Computed values

| formula | space group | system | experimental value | method | remark | result |
|---|---|---|---|---|---|---|
| ordered Mg0.5Hg0.5S | No. 8 | - | - | LDA | - | computed direct gap Eg,dir 1.383 eV |
| K4HCl2Br | No. 10 | - | - | HSE06 | - | computed direct gap Eg,dir 5.039 eV |
| Be3CdZn2Te6 | No. 156 | - | - | evGW0@PBEsol | - | computed direct gap Eg,dir 2.404 eV |
| NaScCdF6 | P3 | - | - | DD-RSH-CAM | - | computed direct gap Eg,dir 11.08 eV |
| Sr2AuN | No. 160 | - | - | GW (G₀W₀@r²SCAN) | - | computed direct gap Eg,dir 1.165 eV |
| InAl2NAs2 | No. 156 | +3% biaxial strain in the (0001) plane, other dimensions held | - | SCAN0 | - | computed direct gap Eg,dir 0.899 eV; total energy per atom referenced to zero strain 22.07 meV atom⁻¹; direction-averaged in-plane stress σip (positive for tension) 6.080 GPa |
| RuAsSe | No. 14 | - | - | HSE06 | - | computed direct gap Eg,dir 1.686 eV |
| MgZn2O3 | P-3m1 | - | MgZn2O3 (alloy, P63mc): band gap 3.99 eV (film, optical transmission) | mBEEF | - | computed direct gap Eg,dir 2.617 eV |
| AlB3P2As2 | No. 156 | +2% biaxial strain in the (0001) plane | - | HSEsol | doubtful | computed direct gap Eg,dir 0.763 eV |
| alpha-Ga2O3 | No. 167 | - | smallest direct gap 5.3 eV (α (corundum)) | HSE06 | - | computed direct gap Eg,dir 4.874 eV |
| TlGa3Al2P6 | No. 156 | - | - | PBEsol | - | computed direct gap Eg,dir 0.531 eV |
| Sr4PbO5 | I4 | - | - | HSE06 | - | computed direct gap Eg,dir 4.075 eV |
| MgAl2O4 spinel | - | -2.4% biaxial strain in the (111) plane, other dimensions held | - | PBEsol | - | computed direct gap Eg,dir 5.609 eV |
| Sr2AlNbO6 | No. 87 | -2.4% uniaxial strain along [110] | - | BEEF-vdW | doubtful | computed direct gap Eg,dir 2.958 eV |
| Ba2Lu2O5 | No. 123 | - | - | r²SCAN+SOC | - | computed direct gap Eg,dir 2.425 eV |
| WSeCl4 | No. 2 | - | - | DD-r²SCANH | - | computed direct gap Eg,dir 3.077 eV |
| BiGaSO6 | No. 149 | - | - | HSE06 | - | computed direct gap Eg,dir 3.747 eV |
| MgCN2 | No. 166 | -1% uniaxial strain along [0001] | - | rMGGAC | - | computed direct gap Eg,dir 5.539 eV |
| Zr2TeSe6 | C2/m | - | - | rVV10 | - | computed direct gap Eg,dir 0.553 eV |
| Ba3Bi4O9 | No. 155 | - | - | evGW@r²SCAN | - | computed direct gap Eg,dir 2.618 eV |
| PbGeO4 | No. 113 | on the lattice of SnGeO4 | - | HSE06 | - | computed direct gap Eg,dir 2.029 eV |
| CsKSb2SSe3 | P1 | -0.75% biaxial strain in the (001) plane | - | CAM-B3LYP | - | computed direct gap Eg,dir 4.860 eV |
| Ti2N2O | No. 139 | on the lattice of Zr2N2O | - | HSE06 | - | computed direct gap Eg,dir 2.162 eV |
| ordered Mg0.6Zn0.4Te | No. 119 | +1.5% uniaxial strain along [001] | - | HSE06 | - | computed direct gap Eg,dir 2.610 eV |
| 2H-WTe2 | P63/mmc | +2% uniaxial strain along [0001] | - | HSE06 | - | computed direct gap Eg,dir 1.373 eV |
| Ba3Au2Zn2As4 | No. 164 | - | - | revPBE0 | - | computed direct gap Eg,dir 0.563 eV |
| ordered Ge0.25Si0.75C | No. 115 | -1.5% uniaxial strain along [001] | - | HISS | - | computed direct gap Eg,dir 2.765 eV |
| ordered Cd0.2Zn0.8Se | No. 160 | on the lattice of CdZn4S5 | Cd0.2Zn0.8Se (alloy, zincblende, F-43m): band gap 2.37 eV (film, 300 K, spectroscopic ellipsometry) | PBEsol | - | computed direct gap Eg,dir 1.249 eV |
| LiO | No. 12 | -3.6% uniaxial strain along [010] | unstrained LiO (P63/mmc): optical gap 3.0 eV (powder, 295 K, UV/Vis diffuse reflectance) | LDA | - | computed direct gap Eg,dir 2.889 eV |
| CsLi2P | No. 166 | - | - | QSGW | - | computed direct gap Eg,dir 2.143 eV |
| ordered Cd0.25Mg0.75S | No. 25 | - | - | LDA | - | computed direct gap Eg,dir 2.343 eV |
| RaSrBr4 | No. 166 | +2% biaxial strain in the (0001) plane | - | HSE06 | - | computed direct gap Eg,dir 5.487 eV |